DFT results

Q: What does r2SCAN meta-GGA give for Hf3Mg5N2 (P-3m1)?
A: The magnetic moment per atom is 0.00 Bohr magnetons per atom.

Task: estimate the r2SCAN+rVV10 result for YRbO2 (P6_3/mmc).
Answer: atomic volume 16.8 Å³ per atom

Q: What does r2SCAN meta-GGA give for ScAuO2 (R-3m)?
A: The r2SCAN electronic dielectric constant is 6.59.

Q: What does r2SCAN meta-GGA give for ReGaSi (Fdd2)?
A: The theoretical density is 11.56 g/cm^3, the E_compound − E_competing phases is 140 meV per atom and the cohesion energy is 5.20 eV atom⁻¹.

Task: estimate the HSE06 hybrid DFT result for Pa2O3(OH)4·5H2O (C2).
Answer: calculated band gap 5.28 eV

Q: What does r2SCAN+rVV10 give for Al7Ga6MoSb6As7Cl (R3)?
A: The theoretical density is 4.58 g/cm^3, the E_compound − E_competing phases is 255 meV per atom, the cohesion energy is 3.43 eV atom⁻¹ and the total DOS at the Fermi energy is 0.01 per eV per atom.

Q: What does r2SCAN meta-GGA give for Os6Ti2Sc6SrBaSb2 (Pmm2)?
A: The modulus of elasticity in shear is 47 GPa and the E is 116 GPa.

Task: estimate the r2SCAN meta-GGA result for Sn3Tl5La2 (Cmmm).
Answer: magnetic moment per atom 0.00 Bohr magnetons per atom

Task: estimate the r2SCAN+rVV10 result for the (101) surface of Cd2PCl (I-42d) (remark: from the mean of two faces 0.4 eV apart).
Answer: depth of the valence band maximum below the vacuum level in semilocal DFT 5.85 eV and CBM depth below vacuum (semi-local functional) 4.40 eV

Task: estimate the r2SCAN+rVV10 result for W3Ga2Si4 (I4/mmm).
Answer: theoretical density 10.63 g/cm^3, E_compound − E_competing phases 71 meV per atom, cohesion energy 5.79 eV atom⁻¹ and total DOS at the Fermi energy 0.45 per eV per atom

Task: estimate the r2SCAN meta-GGA result for B11 CuTi.
Answer: modulus of elasticity in shear 67 GPa and E 175 GPa
In experiments on CuTi (amorphous), the Young's modulus is 96.7 GPa (293 K).

Task: estimate the r2SCAN+U result for Mn3CaO6 (P2_1/c).
Answer: theoretical density 4.58 g/cm^3 and E_compound − E_competing phases 8 meV per atom

Task: estimate the r2SCAN+rVV10 result for Al2GeTe2 (P-3m1).
Answer: magnetic moment per atom 0.00 Bohr magnetons per atom

Task: estimate the r2SCAN meta-GGA result for PdIrCa4 (C2/c).
Answer: calculated band gap 0.00 eV

Q: What does DD-RSH-CAM with spin-orbit coupling give for AlBiO3 (Pmc2_1)?
A: The calculated Eg^dir − Eg (DD-RSH-CAM) is 0.41 eV.

Task: estimate the r2SCAN+U+rVV10 result for cupric nitrate (P-3).
Answer: atomic volume 16.6 Å³ per atom
In experiments on Cu(NO3)2 (Pmn21), the volume is 12.92 Å³/atom (diffraction).

Task: estimate the the study of a defect (r2SCAN, against HSE06's band edges, with one trapped carrier's self-interaction removed) result for an interstitial hydrogen atom in BiMg2KTe (Pnma).
Answer: ΔEf of the defect at midgap under optimal growth conditions for its formation 1.30 eV

Task: estimate the HSE06 hybrid DFT result for CdBa2As2 (Cmc2_1).
Answer: calculated band gap 1.03 eV

Q: What does DFT-LDA give for In3Pt4Ge4 (R-3m)?
A: The modulus of elasticity in shear is 26 GPa and the E is 74 GPa.

Q: What does r2SCAN+rVV10 give for W(NH3)O3 (Pc)?
A: The theoretical density is 5.48 g/cm^3, the E_compound − E_competing phases is -25 meV per atom and the cohesion energy is 4.99 eV atom⁻¹.

Q: What does r2SCAN meta-GGA give for Ba8HfIr4Ta3O24 (Pm-3m)?
A: The heat of formation is -2.69 eV atom⁻¹.

Task: estimate the r2SCAN meta-GGA result for NiAg4Au11 (I4/mmm).
Answer: theoretical density 16.20 g/cm^3, E_compound − E_competing phases 38 meV per atom, cohesion energy 3.38 eV atom⁻¹ and total DOS at the Fermi energy 0.27 per eV per atom

Q: What does r2SCAN meta-GGA give for BiAc3Se3 (R3c)?
A: The magnetic moment per atom is 0.00 Bohr magnetons per atom.

Q: What does r2SCAN+rVV10 give for CaK4I6 (R-3c)?
A: The theoretical density is 3.49 g/cm^3, the E_compound − E_competing phases is 14 meV per atom and the cohesion energy is 3.06 eV atom⁻¹.